Q: What does rSCAN give for tetragonal In2 S2 Te1 (I4/mmm, tetragonal)?
A: The density of states within about 0.2 eV of the Fermi level is 0.817 states/eV per atom.

Task: estimate the PBE result for rhombohedral Mg1 Mn1 O2 (R-3m, rhombohedral) (remark: not the ground state).
Answer: volume 10 Å³/atom

Task: estimate the PBE result for tetragonal Bi1 Ga2 La1 O6 (P4/mmm, tetragonal) (under 6 GPa).
Answer: calculated band gap 2.7 eV

Q: What does HSE06 give for orthorhombic Ge1 Hg1 Se2 (Pmn2_1, orthorhombic) ((001) in-plane biaxial strain of -1.2%) (remark: doubtful)?
A: The calculated band gap is 0.8 eV.

Q: What does PET-MAD-S 1.6 (machine-learned potential) give for Cd2SeTe (P3m1) (-0.5% biaxial strain in the (11-20) plane)?
A: The volume is 32 Å³/atom.

Task: estimate the GFN1-xTB (tight binding) result for wurtzite GaAs (P63mc) (-3% biaxial strain in the (0001) plane).
Answer: energy relative to the unstrained cell 18.20 meV/atom and mean in-plane stress, positive in tension -4.312 GPa

Q: What does PBE give for orthorhombic Ag3 Au1 Ga1 In3 (Amm2, orthorhombic) (under biaxial strain of -3% in the (010) plane, other dimensions fixed)?
A: The density of states within about 0.2 eV of the Fermi level is 0.318 states/eV per atom, the energy relative to the unstrained cell is 18.86 meV/atom and the mean in-plane stress, positive in tension is -5.103 GPa.

When GaAs0.6Sb0.4 (alloy, F-43m) is measured, the band gap is 0.95 eV (298 K, E0 transition; flash-evaporated films and bulk samples, optical measurement).
Task: estimate the PBE result for Ga5As3Sb2 (R3m) (+2.4% biaxial strain in the (11-20) plane).
Answer: calculated band gap 0.0 eV

Task: estimate the PET-OMAD-S (machine-learned potential) result for hexagonal ordered Sn0.5Ge0.5 (P6_3/mmc, hexagonal).
Answer: energy relative to the Cm structure 70.66 meV/atom

Q: What does MACE-MPA-0+D3(BJ) (machine-learned potential) give for trigonal Pt1 S4 Ti1 (P3m1, trigonal)?
A: The lowest optical phonon at the zone centre (negative if imaginary) is 30.11 cm⁻¹.

Task: estimate the PBEsol result for monoclinic Al1 C2 Si1 Ti4 (Pm, monoclinic) (under 20 GPa).
Answer: lattice constant a 4.571 Å, lattice constant b 2.910 Å, lattice constant c 7.152 Å, density 4.759 g/cm³ and mean distance to the nearest neighbour 2.104 Å

Q: What does LDA give for tetragonal ordered W0.75Mo0.25O3 (P4, tetragonal) (remark: doubtful: it includes the strain energy of another functional's geometry)?
A: The energy of formation is -2.5 eV/atom.

Q: What does PBEsol give for MgZn2O3 (Cm)?
A: The mean distance from the Mg site to its 4 nearest neighbours is 1.967 Å.

Q: What does r2SCAN give for orthorhombic Ge1 O8 Si2 Ti1 (Immm, orthorhombic) ((100) in-plane biaxial strain of +1%)?
A: The volume is 9 Å³/atom.

Task: estimate the SevenNet-0 (machine-learned potential) result for tetragonal ordered Mg0.2Zn0.8O (I-4m2, tetragonal).
Answer: elastic constant C44 64.17 GPa

Task: estimate the HSE06 result for hexagonal ordered Ge0.5Si0.5C (P-6m2, hexagonal).
Answer: calculated band gap 2.3 eV

Task: estimate the PET-OMAD-S (machine-learned potential) result for trigonal ordered Cd0.25Hg0.75S0.75Te0.25 (P3m1, trigonal).
Answer: energy of formation -0.3 eV/atom

Task: estimate the mBJ result for In3GaSb4 (P-43m) (remark: doubtful: the gap is so narrow that the bands may be crossed or inverted).
Answer: calculated band gap 0.1 eV

Task: estimate the r2SCAN result for cubic ordered NaIn0.5Al0.5 (F-43m, cubic).
Answer: energy of formation -0.1 eV/atom

Task: estimate the AM05 result for orthorhombic Fe2 Mn1 Ni6 Pt3 (Pmm2, orthorhombic) ((100) in-plane biaxial strain of +1.2%).
Answer: net moment 1.2 μB/atom

Q: What does LDA give for C54 TiSi2 (under biaxial strain of +2% in the (001) plane, other dimensions fixed)?
A: The mean distance to the nearest neighbour is 2.527 Å, the shortest distance from Ti to its first shell of neighbours is 2.534 Å and the longest distance from Ti to its first shell of neighbours is 2.780 Å.

Task: estimate the PBEsol result for tetragonal ordered In0.8Al0.2As (I-4m2, tetragonal) (uniaxial strain ∥ [100]: -2.4%, transverse dimensions constant).
Answer: mean distance to the nearest neighbour 2.562 Å, shortest distance from As to its first shell of neighbours 2.465 Å and longest distance from As to its first shell of neighbours 2.618 Å

Q: What does r2SCAN give for cubic Au1 Ge1 Li2 (F-43m, cubic)?
A: The energy of formation is -0.5 eV/atom.

Task: estimate the PBEsol+D3(BJ) result for monoclinic Ag1 Cs1 H4 O5 S1 (Cm, monoclinic) (remark: doubtful: it includes the strain energy of another functional's geometry).
Answer: energy of formation -1.2 eV/atom

Task: estimate the PBEsol result for Li4ScNbN4 (P2/m) (-1% uniaxial strain along [100]).
Answer: longest distance from N to its first shell of neighbours 2.218 Å and mean transverse strain 0.137 %

Task: estimate the PBEsol result for defect chalcopyrite ZnGa2Se4 (I-4) (+2.25% shear strain between [110] and [001]).
Answer: mean electron mass 0.13 m_e

Q: What does WC give for Hf2SnSiO8 (P-1) (+1% biaxial strain in the (010) plane) (remark: doubtful: it includes the strain energy of another functional's geometry)?
A: The energy relative to the unstrained cell is 2.489 meV/atom.

Task: estimate the r2SCAN result for monoclinic C7 Ge3 Si2 (Cm, monoclinic) ((100) in-plane biaxial strain of +1.2%).
Answer: density of states within about 0.4 eV of the Fermi level 0.171 states/eV per atom

When unstrained TaRu (P4/mmm) is measured, the volume is 15.37 Å³/atom (diffraction).
Task: estimate the revTPSS result for TaRu (P4/mmm) (+2% biaxial strain in the (110) plane).
Answer: volume 16 Å³/atom

Task: estimate the r2SCAN result for orthorhombic Mg1 O4 Se1 (Cmcm, orthorhombic).
Answer: calculated band gap 3.9 eV

Task: estimate the GLLB-SC result for trigonal ordered Sn0.2Si0.8C (P3m1, trigonal).
Answer: calculated smallest direct gap 3.300 eV

Q: What does PBEsol give for rhombohedral Mn4 Na1 O8 (R-3m, rhombohedral) (remark: doubtful)?
A: The density of states within about 0.4 eV of the Fermi level is 0.317 states/eV per atom and the spin polarisation near the Fermi level is -99.61 %.